Simulation summary

[r2SCAN] CoNi3Al4 (Im-3m): bulk modulus B = 174 GPa
[r2SCAN] tetragonal Ga₃V₄Nb (P4/mmm): bulk modulus B = 133 GPa
[r2SCAN] V3FeNi2Si3 (Amm2): bulk modulus B = 178 GPa
[r2SCAN] tetragonal CrMo₂Si₂ (P4/mbm): bulk modulus B = 203 GPa
[r2SCAN+rVV10] tetragonal SnPb₃Te₄ (P4/mmm): bulk modulus B = 45 GPa
[r2SCAN] tetragonal WNb₅CrO₄ (P4/mmm): bulk modulus B = 229 GPa
[r2SCAN] rhombohedral Fe₆MnNb₂Ta₄H₃ (R32): bulk modulus B = 163 GPa
[r2SCAN+rVV10] monoclinic Si₃O₄N₂H₂ (C2/c): bulk modulus B = 45 GPa
[r2SCAN+U] ilmenite-type MnMgO₃: bulk modulus B = 182 GPa
[r2SCAN] triclinic In₄(C₄H₁₀S)F₁₂·H₂O (P1): bulk modulus B = 37 GPa
[r2SCAN] LiTaMnH6 (F-43m): bulk modulus B = 131 GPa
[r2SCAN] wurtz-kesterite copper zinc germanium sulfide: bulk modulus B = 82 GPa
[r2SCAN] Fe5Co3 (Im-3m): bulk modulus B = 206 GPa
[r2SCAN+rVV10] monoclinic H₆B₈O₁₅ (Pc): bulk modulus B = 102 GPa
[r2SCAN+U+rVV10] MoF6 (Pnma): bulk modulus B = 15 GPa
[r2SCAN] Rb₂Ni(SO₄)₂·6H₂O Tutton salt: bulk modulus B = 29 GPa
[r2SCAN+U] ZnCo3MnFe6GeO16 (Cm): bulk modulus B = 176 GPa
[r2SCAN] orthorhombic AlMn₄Ti₄ (Pmma): bulk modulus B = 73 GPa
[r2SCAN] tetragonal RuFeY₂ (I4/mmm): bulk modulus B = 89 GPa
[r2SCAN+U] monoclinic NiKO₂ (C2/c): bulk modulus B = 36 GPa
[r2SCAN] monoclinic Ti₂Sc₂N₃ (C2/m): bulk modulus B = 190 GPa
[r2SCAN+U] hexagonal InFeO₃: bulk modulus B = 188 GPa
[r2SCAN+rVV10] Ga4GeSb2Se (I-42m): bulk modulus B = 58 GPa
[r2SCAN] monoclinic bismuth vanadate (C2): bulk modulus B = 23 GPa; vs lab value: BiVO4 (C2/c): bulk modulus 150 GPa
[r2SCAN] monoclinic V₁₁MnN₆H₂ (Cm): bulk modulus B = 254 GPa
[r2SCAN+rVV10] rhombohedral InSbTe₂ (R3̄m): bulk modulus B = 40 GPa
[r2SCAN] tetragonal In₂RhCo₃Ti₂ (P4̄m2): bulk modulus B = 159 GPa
[r2SCAN] tetragonal Zn₂Ru₄Fe₂Mo₂TiSb (I4/mmm): bulk modulus B = 207 GPa
[r2SCAN] hexagonal tungsten carbide: bulk modulus B = 404 GPa; vs lab value: bulk modulus 384 GPa (multi-anvil XRD equation of state)
[r2SCAN] tetragonal ordered ZrIrSb₀.₅As₀.₅ (P4̄m2): bulk modulus B = 165 GPa
[r2SCAN] PaSc2C2 (P-3m1): bulk modulus B = 88 GPa
[PBEsol] rhombohedral Ni₁₇Fe₁₅ (R3̄m): bulk modulus B = 209 GPa